{"compound": "WMo", "system": "(100) film, about 8 Å thick, with Nb for the outermost Mo", "method": "DFT-r2SCAN", "electronic density of states near the Fermi level (within about 0.2 eV) [states/eV per atom]": 0.745}
{"compound": "B₂Rh₅Sc₂Ti", "space_group": "P4/mbm", "method": "MS-B86bl", "electronic density of states near the Fermi level (within about 0.4 eV) [states/eV per atom]": 0.263}
{"compound": "Ba₂Bi₂O₂Te₃(0 1 0) surface", "space_group": "C2/m", "system": "4.3-Å-thick slab", "method": "DFT-r2SCAN", "specific surface energy [J/m2]": 0.36}
{"compound": "MnCoGe", "space_group": "Pnma", "method": "r2SCAN+rVV10", "electronic density of states near the Fermi level (within about 0.4 eV) [states/eV per atom]": 0.303, "spin polarization P close to the Fermi level [%]": 17.39, "maximum atom-resolved spin moment [μB]": 3.574, "measured": "ordered moment = 3.54 μB (for Mn, 1.2 K, neutron powder diffraction)"}